| Formula | Space group | System | Method | Remark | Result | measured |
|---|---|---|---|---|---|---|
| Al1 Ga3 N4 | Pm, monoclinic | - | DFT-PBEsol | - | computed Eg^dir 2.384 eV | Al1 Ga3 N4 (alloy, P63mc): band gap = 3.95 eV (film, 106 nm, 300 K, spectroscopic ellipsometry) |
| Ca2 Mn1 O8 Ti2 | C2/m, monoclinic | - | DFT-PBEsol | - | lowest zone-centre optic mode frequency (negative when imaginary) 100.1 1/cm | - |
| O5 Ta1 V1 | I4mm, tetragonal | - | DFT-PBEsol | - | density ρ 4.365 g/cm^3; mean nearest-neighbour (NN) spacing 1.797 angstrom; a-axis lattice constant 5.091 angstrom; unit-cell parameter c 9.155 angstrom; ⟨dNN⟩ (V site, 5-fold coordination) 1.790 angstrom | - |
| Al1 Sb1 | Pmmn, orthorhombic | (100) in-plane biaxial strain of -0.8% | DFT-PBE | - | volume 24 A^3/atom | unstrained Al1 Sb1 (F-43m): volume = 28.86 Å³/atom (diffraction) |
| GeSi5 | P2/m | at 3 GPa | GFN1-xTB (tight binding) | - | volume 22 A^3/atom | - |
| Mo1 Re1 S2 Te2 | P3m1, trigonal | (0001) in-plane biaxial strain of -2% | PBE+D3(BJ) | - | a-axis lattice constant 3.212 angstrom; unit-cell parameter c 13.00 angstrom; density ρ 8.598 g/cm^3; mean nearest-neighbour (NN) spacing 2.496 angstrom; minimum distance from Mo to its nearest neighbors 2.392 angstrom; longest center-to-vertex distance in the Mo coordination polyhedron 2.700 angstrom | - |
| C1 Li6 S1 | P-6m2, hexagonal | - | DFT-PBEsol | - | volume 12 A^3/atom | - |
| cubic PbTiO3 | - | Pmmm initial structure | PET-OMat-S (machine-learned potential) | - | volume 13 A^3/atom | PbTiO3 (P4mm): volume = 12.63 Å³/atom (diffraction) |
| TaN | P63/mmc | - | MACE-MPA-0 (machine-learned potential) | - | volume 11 A^3/atom | volume = 9.89 Å³/atom (diffraction) |
| B1 Ni1 V2 | I-4, tetragonal | - | DFT-PBE | - | magnetic moment 0.0 μB/atom | - |
| CaZrO3 | Pm-3m | on the lattice of CaTiO3 | GW (G0W0@PBE) | - | computed Eg 5.4 eV | - |
| Ba1 O6 Pb2 Sr1 | Pmma, orthorhombic | ordered, space group Pmma, 67% unlike pairs | DFT (r2SCAN) | - | volume 15 A^3/atom | - |
| Mg2AlNbS6 | R3 | - | PET-OMat-S (machine-learned potential) | - | volume 20 A^3/atom | - |
| Mo1 Nb1 Si6 Ti1 | P2, monoclinic | - | DFT-PBEsol | - | N(E) within ~0.2 eV of EF 0.337 states/eV per atom | - |
| HfSnO4 | Cmmm | +1% uniaxial strain along [010] | rSCAN | - | directionally averaged hole effective mass (harmonic mean) 1.724 mₑ | - |
| Mo3 Te8 Zr1 | Pm, monoclinic | - | rVV10 | - | N(E) within ~0.4 eV of EF 0.530 states/eV per atom | - |
| beta-Mn2V2O7 | - | uniaxially strained by -2.4% along [010] | vdW-DF | - | volume 13 A^3/atom | unstrained Mn2V2O7 (C2/m): volume = 12.85 Å³/atom (diffraction) |
| CuAlNBr | I212121 | -1.6% biaxial strain in the (001) plane | DFT-PBEsol | - | longest center-to-vertex distance in the N coordination polyhedron 1.889 angstrom; εzz (z normal to the (001) plane) 1.508 % | - |
| Au3 Cu1 Sn4 | C2/m, monoclinic | - | DFT-PBEsol | - | N(E) within ~0.2 eV of EF 0.329 states/eV per atom | - |
| Mo3 Se8 V1 | Imm2, orthorhombic | - | LAK | doubtful: it includes the strain energy of another functional's geometry | enthalpy of formation -0.6 eV/atom | - |
| Cd1 Pb1 S2 | R3m, rhombohedral | - | DFT-PBE | - | volume 31 A^3/atom | - |
| C1 N4 Ta2 W3 | Amm2, orthorhombic | - | revPBE | doubtful: it includes the strain energy of another functional's geometry | enthalpy of formation -0.4 eV/atom | - |
| Al2 Ba1 | Fd-3m, cubic | - | DFT-PBE | - | volume 26 A^3/atom | - |
| S1 Se3 Ta1 W1 | P3m1, trigonal | (0001) in-plane biaxial strain of +1.5% | optB88-vdW | - | N(E) within ~0.2 eV of EF 0.439 states/eV per atom; elastic strain energy 6.552 meV atom⁻¹; half-trace of the in-plane stress tensor (compression negative) 3.192 GPa | - |
| Ba4 O12 Sn3 Zr1 | Im-3m, cubic | - | rigid-ion Morse (force field) | - | bulk modulus 160 GPa | - |
| Zr2GeSiO8 | I-4 | -1% biaxial strain in the (001) plane | rigid-ion Morse (force field) | - | volume 10 A^3/atom | - |
| Zn4SSeTe2 | Pm | - | GLLB-SC | - | CBM effective mass 0.12 mₑ | - |
| Ba2 O9 Sr1 Ti3 | P3m1, trigonal | uniaxially strained by +2% along [1-100] | HSEsol | - | computed Eg^dir 3.805 eV | - |
| PdCu2Sn | P-6m2 | - | DFT-PBEsol | - | N(E) within ~0.2 eV of EF 0.458 states/eV per atom; average electron speed at the Fermi level 7.501 10⁵ m/s | - |
| Al2 La1 O6 Y1 | I-42m, tetragonal | uniaxially strained by +0.8% along [100] | DFT-PBE | - | unit-cell parameter c 7.580 angstrom; density ρ 5.812 g/cm^3; mean nearest-neighbour (NN) spacing 2.011 angstrom; minimum distance from Y to its nearest neighbors 2.350 angstrom; longest center-to-vertex distance in the Y coordination polyhedron 2.350 angstrom; strain averaged over the two transverse directions -0.172 % | - |
| B2 I8 Zn1 | P-3m1, trigonal | - | SevenNet-l3i5+D3(BJ) (machine-learned potential) | - | lowest zone-centre optic mode frequency (negative when imaginary) -42.84 1/cm | - |
| B2 Fe1 N3 | R32, rhombohedral | ferromagnetic | DFT-PBEsol | doubtful | enthalpy of formation -0.5 eV/atom | - |